With PBE, we obtain for TbCoIn2Ga2 [Cmcm] a mean atomic volume of 20.1 Å³/atom.
With PBEsol, we obtain for orthorhombic perovskite ZrSrO$_{3}$ [Pnma, no. 62] a mean atomic volume of 13.7 Å³/atom. When it is measured, the volume is 13.79 Å³/atom (diffraction).
With PBEsol, we obtain for TiC$_{3}$O$_{8}$ [Cmmm, no. 65] a mean atomic volume of 8.7 Å³/atom.
With PBE, we obtain for Ta9Mn2Os4 [Cmm2] an a-axis lattice constant of 13.86 Å, a lattice constant b of 13.89 Å and a lattice parameter c of 5.074 Å.
With r2SCAN, we obtain for Hf$_{4}$CN$_{3}$ [I4/mmm, no. 139] (at 4 GPa) a mean atomic volume of 11.6 Å³/atom.
With PBEsol, we obtain for WTaN$_{2}$ [P3m1, no. 156] (-1.6% biaxial strain in the (0001) plane) a near-Fermi-level density of states (DOS, window half-width ≈ 0.2 eV) of 0.629 states/eV per atom, an elastic strain energy of 6.340 meV atom⁻¹ and a half-trace of the in-plane stress tensor (compression negative) of -5.306 GPa.
With PBEsol, we obtain for SnFe$_{2}$BaO$_{6}$ [P4/mmm, no. 123] a near-Fermi-level density of states (DOS, window half-width ≈ 0.2 eV) of 0.405 states/eV per atom, a near-E$_{F}$ spin polarization of 5.05 % and a maximum local spin moment of 2.709 Bohr magnetons.
Calculations on Hf2WRuN4 [Pmmm] with PBE yield a mean atomic volume of 10.9 Å³/atom.
With PBEsol, we obtain for SnGe [I-4m2, no. 119] (at 2 GPa) a dilatation ΔV/V of -2.736 %.
Calculations on NiCo$_{2}$Si$_{6}$ [Cmcm, no. 63] with MACE-MPA-0 (machine-learned potential) yield a formation enthalpy of -0.47 eV/atom.
With SCAN, we obtain for TiAlO3 [R-3] a near-E$_{F}$ spin polarization of 100 % and a maximum local spin moment of 0.879 Bohr magnetons.
Calculations on WZ InP with PBEsol+D3(BJ) yield a mean atomic volume of 24.6 Å³/atom. Experimentally, InP (F-43m) has a volume of 25.27 Å³/atom (diffraction).
With PBEsol, we obtain for Sb$_{3}$GaPAs$_{3}$ [Pmm2, no. 25] a near-Fermi-level density of states (DOS, window half-width ≈ 0.2 eV) of 0.234 states/eV per atom.
Calculations on Nb$_{2}$AlScO$_{8}$ [Cm, no. 8] (on the lattice of LuAlNb2O8) with r2SCAN (remark: doubtful) yield a hole eff. mass (directional harmonic avg.) of 5.097 m0.
With PBE, we obtain for A15 Cr$_{3}$Ge (remark: doubtful: it includes the strain energy of another functional's geometry) a formation enthalpy of -0.10 eV/atom.
Calculations on In3GaN4 [Pm] (-1% biaxial strain in the (010) plane) with PET-MAD-S 1.6+D3(BJ) (machine-learned potential) yield an elastic strain energy of 2.412 meV atom⁻¹ and a half-trace of the in-plane stress tensor (compression negative) of -2.654 GPa.
Calculations on ScSbSeTe$_{2}$ [R3m, no. 160] with LDA yield a mean atomic volume of 27.6 Å³/atom.
With r2SCAN, we obtain for CrHfN$_{2}$ [P4/mmm, no. 123] a near-Fermi-level density of states (DOS, window half-width ≈ 0.2 eV) of 0.310 states/eV per atom, an average Fermi velocity of 6.151 10⁵ m/s, a near-E$_{F}$ spin polarization of 38.19 % and a maximum local spin moment of 3.023 Bohr magnetons.
With r2SCAN, we obtain for HfO$_{2}$ [P4$_{2}$/mnm, no. 136] (on the lattice of TiO2) an average distance from each atom to its closest neighbor of 1.949 Å and a ⟨d⟩ from the Hf site to its 6 NNs of 1.962 Å.
Calculations on PtPdNi2 [P4mm] with r2SCAN yield a near-Fermi-level density of states (DOS, window half-width ≈ 0.2 eV) of 0.934 states/eV per atom, an average Fermi velocity of 3.571 10⁵ m/s, a near-E$_{F}$ spin polarization of -61.76 % and a maximum local spin moment of 0.873 Bohr magnetons.
Calculations on Tl4CoO3 [C2/c] with r2SCAN yield a magnetic moment of 0.00 μB/atom.
With PBE, we obtain for GaYN$_{2}$ [P3m1, no. 156] (remark: doubtful) a hole eff. mass (directional harmonic avg.) of 1.721 m0.
With PBEsol, we obtain for Ga$_{4}$InAs$_{2}$Sb$_{3}$ [R3m, no. 160] (+2% biaxial strain in the (0001) plane) a (0001) out-of-plane strain of -0.996 %.
With PBE, we obtain for Si$_{5}$Ge$_{4}$Sn [R3m, no. 160] (+0.8% biaxial strain in the (0001) plane) a mean atomic volume of 23.4 Å³/atom.